Simulation summary

Cu5Zn4In (P4/mmm) | r2SCAN | average volume per atom: 13.3 Å³/atom
Nb (Fd-3m) | OFR2 | average volume per atom: 18.4 Å³/atom [observed: Nb (Im-3m): volume 18.56 Å³/atom (diffraction)]
triclinic SiCO4 (P1) | PBEsol | average volume per atom: 11.9 Å³/atom
tetragonal GaY2CaO (P4/mmm) | HSE06 | average volume per atom: 20.8 Å³/atom
EuCl2 (Pnma) | MACE-MPA-0 (machine-learned potential) | average volume per atom: 25.0 Å³/atom
CdZn2STe2 (Imm2) | Stillinger-Weber (force field) | average volume per atom: 27.1 Å³/atom
Y2Sc2GeBiTe2 (P2/m) | LDA | average volume per atom: 25.6 Å³/atom
La2RhSn4 (Amm2) | r2SCAN+rVV10 | average volume per atom: 26.6 Å³/atom
LaYMg6 (P4/mmm) | GAM | average volume per atom: 25.3 Å³/atom
trigonal In8P7N (P3m1) | PBEsol | average volume per atom: 23.8 Å³/atom
monoclinic SnAg2MgTeSe3 (Cm) | SevenNet-l3i5 (machine-learned potential) | average volume per atom: 29.8 Å³/atom
tetragonal ordered Mg0.5Cd0.5Te (I-42d) | MACE-MPA-0 (machine-learned potential) | average volume per atom: 35.7 Å³/atom
tetragonal NiPt4 (I4/m) | EAM (force field) | average volume per atom: 14.1 Å³/atom
RhPtGe (F-43m) | optB86b-vdW | average volume per atom: 16.2 Å³/atom
tetragonal ZnCaSr3Ba (I4/mmm) | r2SCAN | average volume per atom: 46.1 Å³/atom
LaCuS2 (Pnma) | PBEsol | average volume per atom: 22.5 Å³/atom [observed: LaCuS2 (P21/c): volume 20.70 Å³/atom (diffraction)]
NbCoAl (Pnma) | PET-OMat-S (machine-learned potential) | average volume per atom: 14.7 Å³/atom
orthorhombic AlCuPt2 (Pmmm) | HSE06 | average volume per atom: 13.8 Å³/atom
rhombohedral ScRbPo2 (R-3m) | PBEsol (remark: doubtful: it relaxed to a cell whose proportions differ from the given one's by over 8%) | average volume per atom: 35.4 Å³/atom
tetragonal Sn2Rh2Sr (I4/mmm) | PET-OMAD-S (machine-learned potential) | average volume per atom: 22.0 Å³/atom
trigonal MoSnZrSe6 (P-31c) | rev-vdW-DF2 | average volume per atom: 24.2 Å³/atom
Pd8In (I4/mmm) | r2SCAN | average volume per atom: 15.3 Å³/atom
orthorhombic Ru4TiSi3 (Pmmm) | mBEEF | average volume per atom: 12.6 Å³/atom
orthorhombic MoGe2 | PET-OMAD-S (machine-learned potential) | average volume per atom: 15.4 Å³/atom [observed: volume 15.65 Å³/atom (diffraction)]